Calculated properties

LAK predicts that a neutral Si vacancy (site 2 of 2) in AlSi2TaO8 [I-4m2] (24-atom cell) has a net spin moment of the cell of 2 μB and a largest spin moment on one atom of 0.923 μB.

PBE+D3 predicts that a sheet of monoclinic InSe [C2/m] (4 layers) has an electron affinity of 4.08 eV. When InSe (layered, R3m) is measured, the electron affinity is 4.45 eV (few layers).

DFT (PBE) gives a neutral Al-site vacancy (V_Al) in titanium aluminum nitride (Ti2AlN3) [P-1, triclinic] (36-atom cell, from the pure elements) a defect formation energy of 0.65 eV.

PET-OMAD-S+D3(BJ) (machine-learned potential) gives the (11-20) CuPt-ordered GaInP2 surface [R3m, rhombohedral] (6.1 Å film) a surface energy of 1.04 J/m².

PBE+D3(BJ) predicts that a 2D form of AgSO3F [C2/m, monoclinic] (1 layer) has an electron affinity of 4.46 eV.

r2SCAN meta-GGA gives GeSiO4 [P321, trigonal] a volume of 16.7 Å³ per atom.

revPBE predicts that the (001) epsilon-Ti2N surface (6.0 Å film) has a density of states within about 0.2 eV of the Fermi level of 0.987 states/eV per atom.

r2SCAN+D3(BJ) gives a 2D form of Al2SeS [P3m1, trigonal] (4 layers) (remark: doubtful) an ionization potential of 5.87 eV.

DFT (PBEsol) gives a neutral Ga-site vacancy (V_Ga) (site 4 of 4) in Ga4SeS3 [Pm, monoclinic] (32-atom cell) (remark: doubtful) a net spin moment of the cell of 0.215 μB and a largest spin moment on one atom of 0.040 μB.

DFT (PBE) gives tungsten molybdenum oxide (WMoO6) [Pmn21, orthorhombic] (remark: doubtful: it includes the strain energy of another functional's geometry) an energy of formation of -2.02 eV per atom.

MACE-MPA-0 (machine-learned potential) predicts that Sc incorporated on the Zr sublattice (Sc_Zr) (site 1 of 2) in ZrSiC2 [P3m1, trigonal] (1 in 8) has a substitution energy of 0.35 eV.

DFT (PBEsol) gives the (010) surface of GeSi2C2Sn [Cm] (5.2 Å film) a work function of 5.01 eV.

DFT (PBE) gives P incorporated on the Te sublattice (P_Te) (site 1 of 4) in cadmium mercury telluride (Cd3HgTe4) [R3m, rhombohedral] (1 in 16) a substitution energy of 1.47 eV.

MACE-MPA-0 (machine-learned potential) gives a (0001)-oriented surface of molybdenum indium selenide (Mo3InSe3) [P63/m, hexagonal] (4.5 Å film) a surface energy of 0.72 J/m².

DFT (PBE) gives a 2D form of magnesium calcium zinc chloride (Mg4CaZnCl12) an ionization potential of 8.21 eV.

PET-OMat-S+D3(BJ) (machine-learned potential) predicts that yttrium scandium indium nitride (YScIn2N4) [Pmm2, orthorhombic] has a shear modulus (Hill average) of 96.80 GPa, a Young's modulus (Hill average) of 244.1 GPa, a Poisson's ratio (Hill average) of 0.261, a longitudinal speed of sound in a polycrystal of 6.625 km/s, a transverse speed of sound in a polycrystal of 3.767 km/s and an elastic Debye temperature of 533.4 K.

DFT (PBEsol) gives a (100)-oriented surface of tungsten molybdenum silicide (WMoSi4) [C2/m, monoclinic] (15.6 Å film) a work function of 4.52 eV.

revPBE+D3(BJ) predicts that the (10-10) delafossite InCuO2 surface [R-3m, rhombohedral] (4.8 Å film) (remark: doubtful: it includes the strain energy of another functional's geometry) has a surface energy of 1.63 J/m².

DFT (PBE) predicts that the (010) intermetallic InSn surface [Cmme, orthorhombic] (9.3 Å film) has a calculated band gap of 0.00 eV. As measured, bulk InSn (phase not stated) has a band gap of 0 eV (a metal, no gap).

LDA+U predicts that a (100)-oriented surface of sodium lithium cobalt oxide (Na2LiCo3O6) [C2/m, monoclinic] (12.6 Å film) (remark: doubtful: it includes the strain energy of another functional's geometry) has a surface energy of 1.30 J/m².

PET-OMat-S+D3(BJ) (machine-learned potential) predicts that a neutral S-site vacancy (V_S) (3-fold site) in Sb2S3 [R-3m, rhombohedral] (under -0.5% of biaxial strain in the (0001) plane, 35-atom cell, Sb-rich) has a defect formation energy of 1.03 eV.

PBE+D3 predicts that Al3Ga3AsSb5 [Cm, monoclinic] (remark: doubtful: it includes the strain energy of another functional's geometry) has an energy of formation of -0.17 eV per atom.

RPBE predicts that a neutral Sb vacancy (site 6 of 6) in In3GaAl2Sb6 [Cm] (36-atom cell, from the pure elements) (remark: doubtful: it includes the strain energy of another functional's geometry) has a defect formation energy of 2.09 eV.

PBE+D3(BJ) gives a 2D form of SnSSe [C2/m, monoclinic] (2 layers) a cleavage energy of 0.34 J/m².

DFT (PBEsol) gives a neutral Sb-site vacancy (V_Sb) in Al8P4Sb3As [R3m, rhombohedral] (32-atom cell) a mean outward shift of the defect site's first shell of neighbours of -0.264 Å and a largest shift of a host atom of 0.714 Å.

DFT (PBEsol) gives a neutral O-site vacancy (v_O) (site 1 of 8) in hafnium titanium vanadium oxide (Hf2TiVO8) [Pm, monoclinic] (24-atom cell) a mean outward shift of the defect site's first shell of neighbours of 0.023 Å and a largest shift of a host atom of 0.374 Å.

revPBE gives L1₁-ordered CuPt (remark: doubtful) a density of states within about 0.4 eV of the Fermi level of 0.507 states/eV per atom.

HSE06 hybrid DFT gives a 2D form of 3R-WS2 (1 layer) a calculated smallest direct gap of 2.417 eV. When bulk WS2 (3R, R3m) is measured, the smallest direct gap is 2.06 eV (77 K, A exciton transition energy, exciton binding not added).

MEAM (force field) predicts that intermetallic NiFe [Cmmm, orthorhombic] has a volume of 11.5 Å³ per atom. Experimentally, NiFe (P4/mmm) has a volume of 11.49 Å³/atom (diffraction).

DFT (PBE) predicts that beryllium zinc oxide (Be5ZnO6) [P31m, trigonal] has an energy of formation of -2.50 eV per atom.

MACE-MPA-0 (machine-learned potential) gives Li4SiGeO6 [Cm, monoclinic] a shear modulus (Hill average) of 46.55 GPa, a Young's modulus (Hill average) of 115.7 GPa, a highest zone-centre vibration of the computed cell of 961.6 cm⁻¹ and an energy of mixing from Li2GeO3 and Li2SiO3 in the Cmc21 structure of 1.032 meV/atom.

HSE06 hybrid DFT predicts that scandium indium gallium nitride (Sc3In3GaN7) [Cm, monoclinic] has a calculated widest gap near the Fermi level of 1.693 eV and a calculated gap between filled and empty levels of 1.693 eV.